Calculated properties

LDA gives lanthanum lutetium yttrium oxide (La2LuYO6) (Pm) a hole mass (harmonic mean over directions) of 3.972 m_e and an energy of mixing from La3YO6 and Lu3YO6 in the Pm structure of 8.300 meV/atom. r²SCAN predicts that magnesium zinc indium oxide (MgZnIn4O8) (F-43m) (remark: doubtful) has a hole mass (harmonic mean over directions) of 1.655 m_e. AM05 predicts that GeSb2Se4 (R3m) (remark: doubtful: the gap is so narrow that the bands may be inverted) has a hole mass (harmonic mean over directions) of 0.175 m_e. r2SCAN+D3(BJ) predicts that a 2D form of hafnium zirconium titanium sulfide (Hf2ZrTiS8) (P2/m) (2-layer) has a hole mass (harmonic mean over directions) of 0.252 m_e. rSCAN gives barium strontium zirconium oxide (BaSrZr2O6) (Cmcm) (remark: doubtful) a hole mass (harmonic mean over directions) of 2.088 m_e. PBEsol gives cesium potassium rubidium sulfide (Cs2KRbS6) (Cm) a hole mass (harmonic mean over directions) of 2.955 m_e, a shear modulus (Hill average) of 8.46 GPa, a Young's modulus (Hill average) of 21.56 GPa, a highest zone-centre vibration of the computed cell of 463.6 cm⁻¹, an energy of mixing from CsRbS3 and CsKS3 in the Cmc21 structure of 0.779 meV/atom and a Poisson's ratio (Hill average) of 0.275. LDA predicts that Sn8Se3S5 (Cm) has a hole mass (harmonic mean over directions) of 0.336 m_e. r²SCAN predicts that a 2D form of H4SnN2F2 (C2/m) (1 layer thick) (remark: doubtful) has a hole mass (harmonic mean over directions) of 0.844 m_e. r²SCAN gives strontium calcium magnesium oxide (SrCaMg2O8) (P-1) (remark: doubtful) a hole mass (harmonic mean over directions) of 1.411 m_e. PBEsol gives Ga3Sc2AlP5N (P31m) (remark: doubtful: the gap is so narrow that the bands may be inverted) a hole mass (harmonic mean over directions) of 2.894 m_e. PBE+D3(BJ) predicts that potassium magnesium zinc fluoride (K2MgZnF6) (Fm-3m) (remark: doubtful) has a hole mass (harmonic mean over directions) of 4.519 m_e. TPSS gives 3R-molybdenum diselenide (R3m) a hole mass (harmonic mean over directions) of 0.864 m_e. As measured, MoSe2 (P63/mmc) has a hole mass of 0.6 m_e (monolayer, 80 K, micro-ARPES). LDA gives CuAlSSe (Cc) a hole mass (harmonic mean over directions) of 0.453 m_e. LDA predicts that ordered MoS1.5Se0.5 (P2/m) has a hole mass (harmonic mean over directions) of 0.759 m_e. GLLB-SC gives a sheet of WMoSe2Te2 a hole mass (harmonic mean over directions) of 0.606 m_e. AM05 predicts that thallium silver aluminum fluoride (TlAgAl2F8) (I4/mmm) has a hole mass (harmonic mean over directions) of 1.238 m_e. BLYP gives MgZn3Si4N8 (P1) a hole mass (harmonic mean over directions) of 1.221 m_e and an energy of mixing from ZnSiN2 and MgSiN2 in the Pna21 structure of -1.916 meV/atom. r2SCAN+D3(BJ) gives BiSb3Se4Te2 (Pm) a hole mass (harmonic mean over directions) of 0.313 m_e. PBE predicts that indium aluminum oxide (InAlO3) (R32) (remark: doubtful) has a hole mass (harmonic mean over directions) of 1.862 m_e. PBEsol gives Al3In3Ga2P2As6 (Pm) a hole mass (harmonic mean over directions) of 0.144 m_e and an energy of mixing from In3GaPAs3 and Al3GaPAs3 in the Pm structure of 7.538 meV/atom. rVV10 predicts that a sheet of MoSTe (Cm) (1 layer) (remark: doubtful) has a hole mass (harmonic mean over directions) of 1.209 m_e. r²SCAN predicts that La4Hf3TiO14 (R-3m) has a hole mass (harmonic mean over directions) of 0.709 m_e and an energy of mixing from La2Ti2O7 and La2Hf2O7 in the Fd-3m structure of 2.216 meV/atom. PBE+D3 predicts that Cs2SnGeBr4Cl2 (Pmmm) has a hole mass (harmonic mean over directions) of 0.060 m_e. PBEsol predicts that sodium zirconium tin selenide (Na4ZrSnSe6) (P1) (remark: doubtful) has a hole mass (harmonic mean over directions) of 1.193 m_e. PBEsol+D3 predicts that Ca2SiCO6 (R32) (remark: doubtful) has a hole mass (harmonic mean over directions) of 3.362 m_e. LDA predicts that a 2D form of WSeTe (P-3m1) (3-layer) has a hole mass (harmonic mean over directions) of 0.678 m_e. PBE gives hafnium molybdenum oxide (HfMoO5) (Pmn21) (remark: doubtful) a hole mass (harmonic mean over directions) of 3.810 m_e. PBE gives lanthanum lutetium aluminum oxide (LaLuAl2O6) (I-42m) a hole mass (harmonic mean over directions) of 1.113 m_e, a shear modulus (Hill average) of 116.8 GPa, a Young's modulus (Hill average) of 291.4 GPa, a highest zone-centre vibration of the computed cell of 738.3 cm⁻¹, a Poisson's ratio (Hill average) of 0.248 and a longitudinal speed of sound in a polycrystal of 6.944 km/s. r²SCAN gives Mg4AsCl5 (P-62m) (remark: doubtful) a hole mass (harmonic mean over directions) of 4.399 m_e. TPSS predicts that Mg3ZnCd2Te6 (P31m) has a hole mass (harmonic mean over directions) of 0.314 m_e. PBEsol predicts that indium aluminum gallium nitride (In3AlGa2N6) (Cm) has a hole mass (harmonic mean over directions) of 0.265 m_e and an energy of mixing from InGaN2 and InAlN2 in the Cm structure of 5.203 meV/atom. r2SCAN+D3(BJ) gives BiSb3S6 (Cm) (remark: doubtful) a hole mass (harmonic mean over directions) of 1.233 m_e.